Computed values

Mn<sub>2</sub>FeRh<sub>4</sub>Sb (Pmmn, No. 59) was studied in DFT (r2SCAN), where its largest atomic moment equals 4.06 μB, its magnetisation equals 1.39 T, its size of the spin polarisation at Fermi level equals 6 % and its lead of parallel spins over the best other order equals 18 meV per magnetic atom.
Gd<sub>3</sub>Cu<sub>2</sub>Al<sub>3</sub>O<sub>12</sub> (Ia-3d, No. 230) was studied in r²SCAN+U (remark: the magnetic order is undecided), where its largest atomic moment equals 6.88 μB, its magnetisation equals 0.00 T and its lead of parallel spins over the best other order equals -13 meV per magnetic atom.
Ti<sub>2</sub>VCrBC<sub>3</sub> (Cmcm, No. 63) was studied in DFT (r2SCAN), where its largest atomic moment equals 0.70 μB, its magnetisation equals 0.00 T, its size of the spin polarisation at Fermi level equals 0.00 % and its lead of parallel spins over the best other order equals -9 meV per magnetic atom.
Within DFT (r2SCAN), MnPt<sub>4</sub> (Cmmm, No. 65) is found to have a largest atomic moment of 4.09 μB, a magnetisation of 0.77 T, a size of the spin polarisation at Fermi level of 23 % and a lead of parallel spins over the best other order of 10.8 meV per magnetic atom.
Within DFT (r2SCAN), MnHf<sub>4</sub>N<sub>5</sub> (I4/m, No. 87) is found to have a largest atomic moment of 3.94 μB, a magnetisation of 0.00 T, a size of the spin polarisation at Fermi level of 0.00 % and a lead of parallel spins over the best other order of -45 meV per magnetic atom.
Within DFT (r2SCAN), Mo6Co5Si2 (C2/m) is found to have a largest atomic moment of 1.08 μB, a magnetisation of 0.00 T, a size of the spin polarisation at Fermi level of 0.00 % and a lead of parallel spins over the best other order of -5 meV per magnetic atom.
RuO3 (R-3c) was studied in DFT (r2SCAN) (remark: the magnetic order is undecided), where its largest atomic moment equals 0.58 μB, its magnetisation equals 0.00 T, its size of the spin polarisation at Fermi level equals 0.00 % and its lead of parallel spins over the best other order equals -1.3 meV per magnetic atom.
Sc<sub>2</sub>Mg<sub>2</sub>Zr<sub>4</sub>Nb<sub>2</sub>Al<sub>9</sub> (P-6m2, No. 187) was studied in DFT (r2SCAN) (remark: the magnetic order is undecided), where its largest atomic moment equals 0.34 μB, its magnetisation equals 0.07 T, its size of the spin polarisation at Fermi level equals 0.00 % and its lead of parallel spins over the best other order equals 5 meV per magnetic atom.
Within r²SCAN+U, CuCo<sub>7</sub>(TeO<sub>4</sub>)(SO<sub>4</sub>)<sub>7</sub> (P1, No. 1) is found to have a largest atomic moment of 2.63 μB, a magnetisation of 0.00 T and a lead of parallel spins over the best other order of -8 meV per magnetic atom.
Measurements on MnCu4Sn (F-43m) find an ordered moment of 4.7 μB (for Mn, at 22 K, by neutron diffraction). Within DFT (r2SCAN), MnCu4Sn (F-43m) is found to have a largest atomic moment of 4.25 μB, a magnetisation of 0.00 T, a size of the spin polarisation at Fermi level of 0.00 % and a lead of parallel spins over the best other order of -53 meV per magnetic atom.
Within DFT (r2SCAN), Mn11Fe2Co25 (P-1) is found to have a largest atomic moment of 3.35 μB, a magnetisation of 2.34 T, a size of the spin polarisation at Fermi level of 42 % and a lead of parallel spins over the best other order of 27 meV per magnetic atom.
Within DFT (r2SCAN), Ca<sub>16</sub>La<sub>7</sub>ZnSb<sub>8</sub>O<sub>48</sub> (P1, No. 1) (remark: the magnetic order is undecided) is found to have a largest atomic moment of 0.10 μB, a magnetisation of 0.01 T and a size of the spin polarisation at Fermi level of 80 %.